DFT results

According to PET-OMat-S (machine-learned potential), CaPd$_2$Sn [#166] (+4.5% strain along the [1-100] axis, no transverse cell relaxation) (remark: without LO-TO splitting) has a top zone-centre optical mode of 211 cm⁻¹.

At the DFT (PBEsol) level, Ba$_3$PdO$_4$ [#139] (remark: without LO-TO splitting) shows a top zone-centre optical mode of 593 cm⁻¹.

According to PET-OMAD-S+D3(BJ) (machine-learned potential), BeSe [P4/nmm] (+1% uniaxial strain along [100]) (remark: without LO-TO splitting) has a top zone-centre optical mode of 616 cm⁻¹. In experiments on BeSe (F-43m), the highest zone-centre phonon is 501 cm⁻¹ (film, Raman scattering).

At the PET-OMAD-S (machine-learned potential) level, SrCuAgGeS$_3$Se [#1] (under an applied pressure of 4 GPa) (remark: without LO-TO splitting) shows a top zone-centre optical mode of 401 cm⁻¹.

At the DFT (PBEsol) level, InAl$_3$N$_3$As [#160] (+0.75% equibiaxial strain in (0001)) (remark: doubtful: the k-mesh, or the interpolation on it, may be too coarse; without LO-TO splitting) shows a top zone-centre optical mode of 717 cm⁻¹.

At the PET-MAD-S 1.6 (machine-learned potential) level, AgCuZnSiSe$_4$ [#82] (+1% equibiaxial strain in (100)) (remark: without LO-TO splitting) shows a top zone-centre optical mode of 391 cm⁻¹.

According to DFT (PBEsol), NiZn$_2$Si [#119] (remark: without LO-TO splitting) has a top zone-centre optical mode of 267 cm⁻¹.

According to SevenNet-0 (machine-learned potential), Ba2Ag5AsSe5S [Cm] (remark: without LO-TO splitting) has a top zone-centre optical mode of 213 cm⁻¹.

According to DFT (r2SCAN), Mg4SSeTe2 [R3m] (remark: without LO-TO splitting) has a top zone-centre optical mode of 361 cm⁻¹.

At the MACE-MPA-0 (machine-learned potential) level, OsAgO$_4$ [#82] (remark: doubtful: it relaxed to a cell whose proportions differ from the given one's by over 8%; without LO-TO splitting) shows a top zone-centre optical mode of 851 cm⁻¹.

At the optB88-vdW level, RbI$_2$ [#139] (remark: without LO-TO splitting) shows a top zone-centre optical mode of 149 cm⁻¹.

At the SevenNet-0 (machine-learned potential) level, LaBiRuAlO$_6$ [#146] (under an applied pressure of 6 GPa) (remark: without LO-TO splitting) shows a top zone-centre optical mode of 703 cm⁻¹.